DFT results

1. rock-salt HfN: vdW-DF electronic DOS in a window of about ±0.4 eV centered on the Fermi energy 0.313 states/eV per atom
2. AlB2-type ZrB2: DFT-r2SCAN electronic DOS in a window of about ±0.4 eV centered on the Fermi energy 0.094 states/eV per atom
3. titanium vanadium boride (TiV2B6) (R-3m, #166): DFT (LDA) electronic DOS in a window of about ±0.4 eV centered on the Fermi energy 0.335 states/eV per atom, Hill-averaged shear modulus GH 271.8 GPa, isotropic Young's modulus in the Voigt–Reuss–Hill (VRH) scheme 626.6 GPa, largest normal-mode wavenumber at the simulation cell's Brillouin-zone center 959.2 cm-1, formation energy referenced to the P6/mmm phases of TiB2 and VB2 3.630 meV atom⁻¹, νH 0.153
4. VW (Pm-3m): DFT-PBE electronic DOS in a window of about ±0.4 eV centered on the Fermi energy 0.764 states/eV per atom
5. Ta-V compound TaV3 (Fm-3m, #225): DFT-PBE electronic DOS in a window of about ±0.4 eV centered on the Fermi energy 1.565 states/eV per atom
6. AlB2-type HfB2: DFT-PBEsol electronic DOS in a window of about ±0.4 eV centered on the Fermi energy 0.088 states/eV per atom, Hill-averaged shear modulus GH 253.5 GPa, isotropic Young's modulus in the Voigt–Reuss–Hill (VRH) scheme 577.1 GPa, C11 622.7 GPa, C12 69.38 GPa, C13 136.2 GPa [experiment: shear modulus = 223 GPa (ceramic), Young's modulus = 500 GPa (polycrystal)]
7. RuOsSi2 (P4/mmm): DFT-r2SCAN electronic DOS in a window of about ±0.4 eV centered on the Fermi energy 0.126 states/eV per atom
8. AlB2-type YB2 (P6/mmm, #191): WC electronic DOS in a window of about ±0.4 eV centered on the Fermi energy 0.339 states/eV per atom